Simulation summary

[HSE03] GeSi3 (No. 160), biaxially strained by -2% in the (0001) plane: calculated Eg^dir = 1.924 eV
[GGA-PBEsol] α-NiS (P63/mmc) (remark: doubtful): mean magnitude of the group velocity on the Fermi surface = 3.549 10⁵ m/s
[GGA-PBEsol] InGaP2 (P3m1), +3% shear strain between [11-20] and [1-100]: average nearest-neighbor distance ⟨dNN⟩ = 2.401 angstrom, minimum first-shell distance around P = 2.356 angstrom, longest P bond length in the first coordination shell = 2.544 angstrom
[GFN1-xTB (tight binding)] gallium phosphide, atomically thin sheet (remark: without LO-TO splitting): ω_max(Γ) = 385 cm^-1
[r²SCAN] barium titanium manganese oxide BaTi2Mn2O9 (No. 59): magnetization M = 0.43 Bohr magnetons per atom
[GGA-PBE] thallium silver aluminum hydride Tl4AgAlH8 (No. 65): formation energy from the elements = 0.37 eV atom⁻¹
[HSEsol] Mg6SiSnGe (No. 44), biaxially strained by +2.4% in the (010) plane, cell otherwise fixed (remark: doubtful: the step to a band edge, which was taken from another method's bands, may not hold here): calculated Eg^dir = 0.537 eV
[r2SCAN+D3(BJ)] demicheleite-(I) (BiSI) (Pnma), -4.5% uniaxial strain along [100], other dimensions held: me* = 0.36 mₑ
[LDA] zirconium molybdenum nitride ZrMo3N4 (No. 164), at a pressure of 3 GPa: density of states N(E) averaged over approximately EF ± 0.2 eV = 0.383 states/eV per atom
[HSE06@PBE] potassium lithium tantalum oxide KLiTa2O6 (No. 146), at a pressure of 6 GPa: calculated E_gap = 4.92 eV
[GFN1-xTB (tight binding)] Ti3CN2 (No. 164), biaxially strained by +0.8% in the (0001) plane: elastic strain energy = 1.946 meV/atom, ⟨σ∥⟩ (tension positive) = 3.357 GPa
[AM05] silver antimonide Ag3Sb (No. 25) (remark: doubtful: it includes the strain energy of another functional's geometry): formation energy from the elements = 0.08 eV atom⁻¹; vs experiment: formation enthalpy -0.5199 kJ/mol (powder, EMF)
[LDA] MnB2 (P6/mmm), -3% biaxial strain in the (0001) plane: magnetization M = 0.00 Bohr magnetons per atom; vs experiment: unstrained MnB2 (AlB2 type, P6/mmm): saturation moment per atom 0.0833 μB (bulk magnetic measurements)
[GGA-PBE] MnCrB7C (No. 6) (remark: doubtful: it includes the strain energy of another functional's geometry): formation energy from the elements = -0.15 eV atom⁻¹
[GGA-PBEsol] Co4N (Pm-3m), +0.8% uniaxial strain along [111]: lattice parameter a = 3.673 angstrom, density = 8.373 g/cm^3, average nearest-neighbor distance ⟨dNN⟩ = 1.987 angstrom, minimum first-shell distance around N = 1.836 angstrom, longest N bond length in the first coordination shell = 1.836 angstrom, ⟨ε⊥⟩ = -0.271 %; vs experiment: unstrained Co4N (Pm-3m): a = 3.738 Å
[GGA-PBEsol] ScInSi2O7 (No. 15): formation energy from the elements = -2.74 eV atom⁻¹
[GGA-PBEsol] zirconium aluminum carbide Zr5Al2C3 (No. 166): lowest zone-center optical phonon frequency (negative if imaginary) = 61.32 cm^-1
[GGA-PBEsol] titanium vanadium niobium oxide TiV2NbO8 (No. 35): density of states N(E) averaged over approximately EF ± 0.4 eV = 0.386 states/eV per atom, degree of spin polarisation around EF = 82.35 %, maximum local spin moment = 1.056 μB
[PET-MAD-S 1.6 (machine-learned potential)] cadmium copper sulfide CdCuS2 (No. 156): second-order elastic constant C44 = 11.66 GPa, ν_VRH = 0.380, longitudinal acoustic velocity (polycrystalline average) = 4.372 km s⁻¹, transverse sound velocity vt of the polycrystalline aggregate = 1.926 km s⁻¹, Debye temperature from elastic constants = 234.7 K
[SevenNet-l3i5 (machine-learned potential)] intermetallic ZnBi (No. 61), biaxially strained by +1.6% in the (001) plane, cell otherwise fixed: elastic strain energy = 3.479 meV/atom, ⟨σ∥⟩ (tension positive) = 1.183 GPa
[GGA-PBE] Fe2Ni (I4/mmm), started as I4/mmm: formation energy from the elements = -0.02 eV atom⁻¹
[PBE+D3(BJ)] titanium disulfide (No. 164), biaxially strained by +1.2% in the (0001) plane (remark: doubtful): density of states N(E) averaged over approximately EF ± 0.2 eV = 0.162 states/eV per atom
[LDA] intermetallic Mg2PdZn (No. 123), uniaxial strain ∥ [110]: -2%: density of states N(E) averaged over approximately EF ± 0.2 eV = 0.306 states/eV per atom, stress along the uniaxial loading direction (positive for tension) = -2.018 GPa
[r²SCAN] HfSF2 (No. 123): bulk modulus K = 103 GPa
[HSE03] potassium beryllium antimonide KBeSb (No. 194): calculated Eg^dir = 1.708 eV
[LDA] Ge4SSe3 (Pm): calculated E_gap = 0.50 eV; vs experiment: GeS0.25Se0.75 (alloy, Pnma): band gap 1.27 eV (nanostructure, diffuse reflectance)
[RPBE] hafnium tungsten oxide HfWO5 (No. 31), uniaxial strain ∥ [100]: -0.5% (remark: doubtful): mh* (harmonic average over directions) = 1.592 mₑ
[MS2] lead carbide Pb6C5 (No. 12) (remark: doubtful: it includes the strain energy of another functional's geometry): formation energy from the elements = 1.59 eV atom⁻¹
[GGA-PBEsol] CSi2O6 (No. 21): calculated Eg^dir = 6.029 eV
[GGA-PBEsol] TiNi4As2 (P42/mnm), +3% uniaxial strain along [110]: calculated E_gap = 0.00 eV
[MEAM (force field)] intermetallic MnCoNi6 (No. 166) (remark: without LO-TO splitting): ω_max(Γ) = 301 cm^-1
[PET-OMat-S (machine-learned potential)] A15 Ta3Au (Pm-3n), -0.75% biaxial strain in the (001) plane: atomic volume = 17.8 Å³/atom; vs experiment: unstrained Ta3Au (Pm-3n): volume 17.78 Å³/atom (diffraction)